Computed values

Sc₂BiAlO₆ (scandium bismuth aluminum oxide) (R3)
functional: LDA
hole effective mass mh* harmonically averaged over directions: 5.834 mₑ

Ga₃P₂As (P3m1), +3% shear, axes [11-20] and [0001]
functional: PBEsol
hole effective mass mh* harmonically averaged over directions: 0.171 mₑ
elastic strain energy: 2.583 meV/atom
τ: 1.322 GPa

orthorhombic GeS (Pnma), +2% strain applied along the [001] axis
functional: LDA
hole effective mass mh* harmonically averaged over directions: 0.357 mₑ
experiment: unstrained GeS (orthorhombic layered, Pnma): hole mass 2.44 m_e (along c, 77 K, ARPES)

CuAu-type In₀.₅Ga₀.₅P
functional: PBEsol+D3(BJ)
hole effective mass mh* harmonically averaged over directions: 0.135 mₑ

LuScSi₂O₇ (C2), +1.8% shear, axes [010] and [001]
functional: PBEsol
remark: doubtful
hole effective mass mh* harmonically averaged over directions: 3.011 mₑ

cubic BaTiO₃, ε = +1% along [110], all other strain components zero
functional: vdW-DF-cx
remark: doubtful
hole effective mass mh* harmonically averaged over directions: 1.118 mₑ

YScInN₃ (yttrium scandium indium nitride) (P3m1), +2.4% shear, axes [11-20] and [0001]
functional: LDA
remark: doubtful
hole effective mass mh* harmonically averaged over directions: 0.506 mₑ

Si2GeO6 (C222), +2% biaxial strain in the (010) plane, other dimensions held
functional: LDA
remark: doubtful
hole effective mass mh* harmonically averaged over directions: 2.853 mₑ

hexagonal YPO₄
functional: PBEsol
hole effective mass mh* harmonically averaged over directions: 3.125 mₑ

RbLaO₂ (rubidium lanthanum oxide) (R-3m)
functional: PBE+D3
remark: doubtful
hole effective mass mh* harmonically averaged over directions: 1.305 mₑ

ScInO₃ (scandium indium oxide) (P6₃/mmc)
functional: r²SCAN
remark: doubtful
hole effective mass mh* harmonically averaged over directions: 0.775 mₑ

GeBi₃InSe₇ (P3m1)
functional: r²SCAN+rVV10
hole effective mass mh* harmonically averaged over directions: 0.480 mₑ